SrO2 (C2/c, no. 15), -2.25% (001) biaxial strain
functional: DFT (LDA)
calculated minimum vertical band gap: 3.193 eV

alpha-V2O5 (Pmmn, no. 59), +3% biaxial strain in (100), no Poisson relaxation
functional: PBEsol0
calculated minimum vertical band gap: 4.552 eV
observed: unstrained V2O5 (Pmmn): smallest direct gap 2.3 eV (powder, diffuse reflectance)

In4Al3P6Sb (Cm, no. 8), sheared by +4.5% between the [001] and [010] axes
functional: DFT-HSE06
calculated minimum vertical band gap: 1.727 eV
energy relative to the unstrained structure: 7.266 meV atom⁻¹
shearing stress: 2.118 GPa

SrHfO3 (R3c), on the lattice of CaHfO3
functional: WC
calculated minimum vertical band gap: 4.221 eV
observed: SrHfO3 (Pnma): band gap 6.1 eV (film, spectroscopic ellipsometry)

AgAlSe2 (P3m1)
functional: DSH
calculated minimum vertical band gap: 2.206 eV
observed: AgAlSe2 (chalcopyrite, I-42d): band gap 2.55 eV

YO2 (Immm, no. 71), fixed LaO2 cell
functional: DFT-HSE06
calculated minimum vertical band gap: 4.673 eV

K2HgSnSSe3 (Cm, no. 8)
functional: DFT-r2SCAN
calculated minimum vertical band gap: 1.119 eV

TiSi3C4 (R3m, no. 160)
functional: r²SCAN+rVV10
calculated minimum vertical band gap: 1.770 eV

LaYO3 (Imma, no. 74)
functional: DFT-HSE06
calculated minimum vertical band gap: 5.272 eV

ordered Sn0.25Si0.75 (Imm2, no. 44)
functional: M08-HX
calculated minimum vertical band gap: 2.835 eV

RbKZnO2 (I4mm, no. 107)
functional: AK13
calculated minimum vertical band gap: 3.846 eV

SnHg2Cd2S5 (Imm2, no. 44)
functional: DFT-r2SCAN
calculated minimum vertical band gap: 0.761 eV

Be4Se3O (Amm2, no. 38)
functional: r²SCAN-L
calculated minimum vertical band gap: 1.340 eV

rhombohedral KNbO3, +1.5% uniaxial deformation along [1-100], cell otherwise fixed
functional: HSEsol
calculated minimum vertical band gap: 4.662 eV

Cs2LaBiS4 (P2/m), on the lattice of Rb2LaBiS4
functional: DFT-PBEsol
calculated minimum vertical band gap: 2.185 eV

RbKAlF5 (Pmmm, no. 47)
functional: DFT-HSE06
calculated minimum vertical band gap: 8.493 eV

RbSc2F7 (Cmmm, no. 65)
functional: DD-PBE0
calculated minimum vertical band gap: 11.52 eV

Zn2SeCl2 (P-3m1, no. 164)
functional: HSE06+D3
calculated minimum vertical band gap: 2.548 eV

NaCl-type BaO, +0.5% (001) biaxial strain
functional: DD-r²SCANH
calculated minimum vertical band gap: 4.143 eV
observed: unstrained BaO (NaCl type, Fm-3m): smallest direct gap 3.98 eV (single crystal, 2 K, direct gap at X point)

AgPN2 (I-42d), at 12 GPa
functional: MS0
calculated minimum vertical band gap: 3.100 eV

ordered LaOCl0.5I0.5 (P4mm, no. 99)
functional: DFT-HSE06
calculated minimum vertical band gap: 4.894 eV

CaBeZnTe3 (P3m1, no. 156)
functional: HSE12s
calculated minimum vertical band gap: 2.399 eV
m_h* (harmonic average over directions): 0.501 m_e

RhAsTe (Pca21, no. 29)
functional: N12
calculated minimum vertical band gap: 0.853 eV

KHgSb (P63/mmc, no. 194)
functional: revPBE0
remark: doubtful
calculated minimum vertical band gap: 0.231 eV